rock-salt SrS(001) surface (Fm-3m), film thickness 17.9 Å by PW91 => E_vac − E_VBM 4.6 eV
InTaO4, (001)-oriented film, thickness ≈ 8 Å, Te substituted for the outermost O by revTPSS => E_vac − E_VBM 4.8 eV
InS (P63/mmc), sheet, 4 layers by PBE+D3(BJ) => E_vac − E_VBM 5.9 eV
AlN, (10-10)-oriented film, thickness ≈ 14 Å, In substituted for the outermost Al by GGA-PBE => E_vac − E_VBM 4.7 eV
BiSbSTe2, 2D slab by GGA-PBEsol => E_vac − E_VBM 5.2 eV
PdTe2(001) surface (Pa-3), film thickness 6.8 Å by r²SCAN => E_vac − E_VBM 5.1 eV
TlGa3Ge4Te4 (Cm), sheet, 1 layer by PBE+D3(BJ) (remark: doubtful) => E_vac − E_VBM 4.8 eV
YAlO3(100) surface (Pnma), film thickness 10.7 Å by DFT-LDA => E_vac − E_VBM 6.6 eV
Sr2CN2Cl2(100) surface (C2/m), film thickness 9.5 Å by HSE06@PBE => E_vac − E_VBM 5.5 eV
GaN, (110)-oriented film, thickness ≈ 10 Å, In substituted for the outermost Ga by HSE06@PBE => E_vac − E_VBM 5.5 eV
LiSrSb(010) surface (Pnma), film thickness 9.5 Å by GGA-PBEsol => E_vac − E_VBM 3.0 eV
NaLiGa2Te4 (I-4), (100) surface, 10.1 Å film by r²SCAN => E_vac − E_VBM 5.5 eV
GeSiO4(100) surface (Pmn21), film thickness 7.0 Å by GGA-PBE => E_vac − E_VBM 6.8 eV
ZrSn3S8 (P2/m), 2D slab, 1L by HSE06@PBE => E_vac − E_VBM 7.3 eV
zinc-blende AlAs (F-43m), (110) surface, 12.0 Å film by WC => E_vac − E_VBM 5.3 eV [measured: AlAs (F-43m): ionisation energy 6 eV]
GaAlPSb(11-20) surface (R3m), film thickness 4.1 Å by GGA-PBE => E_vac − E_VBM 5.3 eV
rock-salt CsBr (Fm-3m), (001) surface, 3.6 Å film by r²SCAN => E_vac − E_VBM 5.8 eV [measured: CsBr (Pm-3m): ionisation energy 7.29 eV (photoelectric threshold)]
WS2, 2D slab by DFT-LDA => E_vac − E_VBM 5.9 eV
InAl2As2Sb(010) surface (Imm2), film thickness 8.5 Å by r2SCAN+D3(BJ) => E_vac − E_VBM 4.9 eV
hexagonal CdTe(10-10) surface (P63mc), film thickness 15.9 Å by GGA-PBEsol => E_vac − E_VBM 5.3 eV [measured: CdTe (F-43m): ionisation energy 5.7 eV]
Ga3Al2P2As3(100) surface (Imm2), film thickness 8.0 Å by GGA-PBE => E_vac − E_VBM 5.3 eV
Ga3PAsSb (Imm2), (100) surface, 4.0 Å film by GGA-PBE => E_vac − E_VBM 4.8 eV
cubic ZnTe(110) surface, film thickness 17.5 Å by HSE06@PBE => E_vac − E_VBM 5.7 eV [measured: ionisation energy 5.76 eV ((110) face)]
beta-GeTe(100) surface, film thickness 12.0 Å by GGA-PBEsol => E_vac − E_VBM 4.2 eV